{"compound": "Pb2GeSiO6", "space_group": "R-3", "method": "hybrid DFT (HSE06)", "theoretical energy band gap [eV]": 3.66}
{"compound": "PdRb2Cl5", "space_group": "I4/mmm", "method": "HSEsol", "net spin moment [μB/atom]": 0.00}
{"compound": "NiAmBN", "space_group": "P4/nmm", "method": "DFT (r2SCAN)", "max. atomic moment [Bohr magnetons]": 5.69, "J_s [T]": 0.00, "absolute value of the spin polarization at E_F [%]": 0.0, "ferromagnetic stabilization energy relative to the lowest competing magnetic order [meV per magnetic atom]": -13}
{"compound": "Rh7Y4Ge6", "space_group": "C2/m", "method": "DFT (r2SCAN)", "volume [Å^3/atom]": 17.8}
{"compound": "GaZnMn4Y3", "space_group": "C2/m", "method": "r2SCAN+rVV10", "net spin moment [μB/atom]": 0.04}
{"compound": "GaMnY", "space_group": "Imma", "method": "DFT (r2SCAN)", "max. atomic moment [Bohr magnetons]": 3.80, "J_s [T]": 0.00, "absolute value of the spin polarization at E_F [%]": 0.0, "ferromagnetic stabilization energy relative to the lowest competing magnetic order [meV per magnetic atom]": -71}
{"compound": "HfGeF8", "space_group": "C2/c", "method": "r2SCAN+rVV10", "shear modulus [GPa]": 27, "modulus of elasticity [GPa]": 67}
{"compound": "TaCsCl6", "space_group": "P63mc", "method": "DFT (r2SCAN)", "volume [Å^3/atom]": 35.0}
{"compound": "AlCa3Na3P4", "space_group": "P63mc", "method": "DFT (r2SCAN)", "net spin moment [μB/atom]": 0.00}
{"compound": "V3Ba2O9", "space_group": "P21", "method": "r2SCAN+rVV10", "volume [Å^3/atom]": 14.5, "experiment": "volume = 14.70 Å³/atom (diffraction)"}
{"compound": "AgAuF4", "space_group": "I4/mcm", "method": "hybrid DFT (HSE06)", "theoretical direct band gap [eV]": 3.54, "theoretical band-gap energy (incl. SOC) [eV]": 3.45, "density [g/cm^3]": 6.66, "decomposition energy (negative if stable) [meV per atom]": -108}
{"compound": "VTiScH7", "space_group": "Cmcm", "method": "DFT (r2SCAN)", "net spin moment [μB/atom]": 0.00}
{"compound": "HfBiLuO2", "space_group": "I4mm", "method": "DFT (r2SCAN)", "net spin moment [μB/atom]": 0.00}
{"compound": "CuSc5As3", "space_group": "P63/mcm", "method": "DFT-PBE", "max. atomic moment [Bohr magnetons]": 0.21, "J_s [T]": 0.00, "absolute value of the spin polarization at E_F [%]": 0.0, "ferromagnetic stabilization energy relative to the lowest competing magnetic order [meV per magnetic atom]": 0.0}
{"compound": "Heusler AlTiRu2", "space_group": "Fm-3m", "method": "DFT (r2SCAN)", "formation enthalpy [eV per atom]": -0.83}
{"compound": "Mn3NiLa4O12", "space_group": "P-1", "method": "r2SCAN+rVV10", "volume [Å^3/atom]": 11.7}
{"compound": "AuLiO2", "space_group": "C2/m", "method": "DFT (r2SCAN)", "theoretical energy band gap [eV]": 0.00}
{"compound": "RbClO4", "space_group": "I41/amd", "method": "DFT-PBE", "net spin moment [μB/atom]": 0.00}
{"compound": "Mg2NaPCl2", "space_group": "P-3m1", "method": "r2SCAN+rVV10", "net spin moment [μB/atom]": 0.00}
{"compound": "β-HfNBr", "space_group": "R-3m", "method": "r2SCAN+rVV10", "net spin moment [μB/atom]": 0.00}
{"compound": "Ti2ThBaO6", "space_group": "Pmc21", "method": "r2SCAN+U", "net spin moment [μB/atom]": 0.00}
{"compound": "HfCsO2F", "space_group": "P4/mmm", "method": "hybrid DFT (HSE06)", "theoretical energy band gap [eV]": 4.30}
{"compound": "Mo3S2Cl6", "space_group": "Cm", "method": "DFT-PBEsol", "density [g/cm^3]": 3.84}
{"compound": "AlNi2Ce", "space_group": "P63/mmc", "method": "a learned potential, which relaxed it where DFT didn't", "MLFF-relaxed volume [Å^3/atom]": 17.55, "formation energy from geometry optimization with a machine learning interatomic potential alone [eV per atom]": -0.531, "ML-predicted energy above hull at the ML-relaxed geometry [meV per atom]": -5}